First-principles data

| compound | symmetry | system | theory | remark | mean atomic volume [Å3/atom] | expt. |
|---|---|---|---|---|---|---|
| Hg2Pt2Ga | C2/c, monoclinic | - | PET-OMat-S (machine-learned potential) | - | 20 | - |
| Y4AsP2Se | P2/m, monoclinic | - | DFT (LDA) | - | 22 | - |
| LaLuAl2O6 | P4/mmm, tetragonal | - | DFT-PBEsol | - | 10 | - |
| Pd2TeSeS2 | P1, triclinic | P1-type order, 44% pairs of dissimilar atoms | PET-MAD-S 1.6 (machine-learned potential) | - | 23 | - |
| BaSrScTiO6 | F-43m, cubic | - | SevenNet-l3i5 (machine-learned potential) | - | 14 | - |
| rock salt yttrium arsenide | Fm-3m, cubic | - | MS2 | - | 24 | volume = 24.21 Å³/atom (diffraction) |
| Sc5PdGe4 | P4/mmm, tetragonal | - | PET-OMAD-S (machine-learned potential) | - | 18 | - |
| In2AlSe4 | I-4 | -0.75% biaxial strain in the (001) plane | DFT-r2SCAN | - | 29 | - |
| Pd2Pt6Si | Immm, orthorhombic | [010] axis strained uniaxially by -0.5% | PET-MAD-S 1.6 (machine-learned potential) | - | 15 | - |
| BaRuN3 | Cmcm | - | MACE-MPA-0 (machine-learned potential) | - | 17 | - |
| Ga5PAs3Sb | Imm2 | - | HSE12s+SOC | - | 23 | - |
| TbOF | P4/nmm, tetragonal | - | SevenNet-0 (machine-learned potential) | - | 12 | - |
| MnRhNiAl | Pmmm, orthorhombic | - | DFT-r2SCAN | - | 13 | - |
| Mg3Cd2ZnTe6 | P-4m2 | - | PET-OMAD-S (machine-learned potential) | - | 33 | - |
| HfFe6Ge6 | P6/mmm, hexagonal | under biaxial strain of -0.8% in the (10-10) plane | PET-OMat-S (machine-learned potential) | - | 14 | unstrained HfFe6Ge6 (P6/mmm): volume = 13.48 Å³/atom (diffraction) |
| Cs3Rb2AuBiSb | R3m, rhombohedral | - | PET-OMAD-S (machine-learned potential) | - | 42 | - |
| Hf2Zr2C2SeS | P3m1, trigonal | P3m1-type order, 37% pairs of dissimilar atoms | PET-OMat-S (machine-learned potential) | - | 16 | - |
| Hf2Nb3N4 | P-3m1, trigonal | - | DFT-PBEsol | - | 12 | - |
| Ti2Ag | I4/mmm, tetragonal | [100] axis strained uniaxially by -0.75% | EAM (force field) | - | 18 | - |
| KRuO3 | P2_1/m, monoclinic | - | DFT-r2SCAN | - | 14 | - |
| vanadium diboride (VB2) | R-3m, rhombohedral | - | rMS-RPBEl | - | 8 | VB2 (P6/mmm): volume = 7.82 Å³/atom (diffraction) |
| UFeS3 | Cmcm, orthorhombic | - | DFT-r2SCAN | doubtful: the cell isn't fully relaxed | 19 | - |
| NbReS4 | R3m, rhombohedral | - | r2SCAN+D3(BJ) | - | 18 | - |
| BaGa2SnO6 | P4/mmm, tetragonal | - | DFT-r2SCAN | - | 12 | - |